Simulation summary

With LDA, we obtain for epsilon-TiH2 (compare: elements) a V0 (LDA) of 6.79 Å^3/atom and an energy of formation ΔEf (DFT-LDA) of -0.699 eV atom⁻¹. Measurements on it find a volume of 7.25 Å³/atom (diffraction) and a formation enthalpy of -144.3 kJ/mol, or -0.4985 eV/atom (298.15 K).
With r²SCAN, we obtain for yellow-phase RbPbI3 a volume per atom of 44.3 Å^3/atom.
Calculations on K2NbCl6 (P4/mnc) with r²SCAN yield a net magnetic moment μ of 0.11 μB/atom.
With r²SCAN+U, we obtain for CuNiO2 (C2/m, no. 12) a crystallographic density Dx of 6.65 g cm⁻³ and an energy relative to the most stable decomposition products of 26 meV/atom.
Calculations on CsRbCaSi4 (P2_1/m, no. 11) (start: r²SCAN) with GW (G₀W₀@r²SCAN) yield a computed band gap of 2.52 eV.
Calculations on Li2MgGe (Fm-3m, no. 225) with PBE yield a net magnetic moment μ of 0.00 μB/atom.
Calculations on Fe2Ga5Ge (Pnnm, no. 58) with r²SCAN yield a net magnetic moment μ of 0.12 μB/atom.
With PBEsol+U+V (U and V by linear response), we obtain for cubic TlMnCl3 (element: Mn) a maximum atomic moment m_max within PBEsol+U+V of 4.45 Bohr magnetons.
With r²SCAN, we obtain for Ti3WC4 (Pm-3m, no. 221) an incompressibility of 302 GPa.
Calculations on Sr3CaMg2As4 (Cm, no. 8) with r²SCAN+rVV10 yield a formation energy per atom of -1.29 eV atom⁻¹.
Calculations on K3CrS4 (Fmm2, no. 42) with HSE06 yield an Eg^HSE06 of 0.79 eV.
Calculations on Ga2S3 (P21/c) with r²SCAN+D4 yield a crystallographic density Dx of 3.44 g cm⁻³ and an energy relative to the most stable decomposition products of 51 meV/atom. In experiments on Ga2S3 (α, monoclinic, Cc), the density is 3.74 g/cm³.
Calculations on SbBO3 (P21/c) (no spin) with r²SCAN yield a crystallographic density Dx of 4.07 g cm⁻³ and an atomization energy per atom of 5.36 eV atom⁻¹.
Calculations on Y2In3 (P4/m, no. 83) with the learned potential PET-MAD, at its own relaxed structure and not DFT's yield an average atomic volume at the MLIP-relaxed geometry of 26.02 Å^3/atom, a formation energy of the structure optimised solely with a machine-learnt potential of -0.593 eV atom⁻¹ and an energy above hull after MLIP-only relaxation of 48 meV/atom.
Calculations on Pb2NiPoO6 (C2/m, no. 12) with r²SCAN+U yield a volume per atom of 13.5 Å^3/atom.
Calculations on Mg3W2Cl12 (P-31m) with r²SCAN+rVV10 yield a maximum local magnetic moment of 1.84 Bohr magnetons and a saturation magnetization of 0.18 T.
Calculations on ThSnOS2 (P4/nmm) (compare: mixture) with PBE against the same mixture yield an energy above the competing phase assemblage with the Perdew-Burke-Ernzerhof functional of 40 meV/atom.
With r²SCAN, we obtain for Mg2Mn4As3 (P4/nmm, no. 129) (remark: the magnetic order is undecided) a maximum local magnetic moment of 4.12 Bohr magnetons, a saturation magnetization of 0.00 T, a magnitude of the spin polarisation P at the Fermi energy of 0.0 % and a min(E_non-FM) − EFM of -103 meV per magnetic atom.
Calculations on Fe4PdP (P-3m1, no. 164) with r²SCAN yield a crystallographic density Dx of 8.16 g cm⁻³, an energy relative to the most stable decomposition products of 177 meV/atom, an atomization energy per atom of 4.41 eV atom⁻¹ and a DOS at EF of 0.43 per eV per atom.
With r²SCAN, we obtain for ScMnBe4 (Cmmm, no. 65) a volume per atom of 11.6 Å^3/atom.
Calculations on L21 Cu2HfAl with PBE yield a computed band gap of 0.00 eV.
With r²SCAN+rVV10, we obtain for Lu3YTe6 (C2/m, no. 12) a net magnetic moment μ of 0.00 μB/atom.
With r²SCAN, we obtain for Zn2SnON2 (Cmc2_1, no. 36) a crystallographic density Dx of 6.29 g cm⁻³, an energy relative to the most stable decomposition products of 8 meV/atom and an atomization energy per atom of 3.70 eV atom⁻¹.
With r²SCAN, we obtain for GdCu4Au (F-43m, no. 216) a net magnetic moment μ of 1.22 μB/atom.